DFT results

Task: estimate the r2SCAN+U result for the tin vanadium oxide SnV4O9 [P4/n].
Answer: calculated density 4.49 g/cm3

Q: What does HSE06 give for the magnesium palladium oxide Mg6PdO8 [Fm-3m]?
A: The ΔHf is -2.34 eV/atom.

Q: What does r2SCAN give for intermetallic Fe7Ga5Al19 [Pm]?
A: The elastic shear modulus is 72 GPa and the E-modulus is 184 GPa.

Task: estimate the HSE06 result for MgZr(BO3)2 [R-3].
Answer: computed Eg (direct) 6.17 eV and computed fundamental gap including spin–orbit effects 6.07 eV

Task: estimate the r2SCAN+rVV10 result for ZnTeO3 [Pbca].
Answer: V/N 14.0 Å^3/atom
As measured, it has a volume of 14.46 Å³/atom (diffraction).

Task: estimate the r2SCAN result for Ni2Ir2Pt [C2/m].
Answer: ΔHf 0.01 eV/atom

Task: estimate the r2SCAN+U result for MgCo2(AsO4)2 [C2/m].
Answer: incompressibility 147 GPa

Task: estimate the a fit to the RPA's screening (on r2SCAN's bands) result for LuBiB15C11N15H26Te3 [P1].
Answer: inverse screening length μ 1.22 Å⁻¹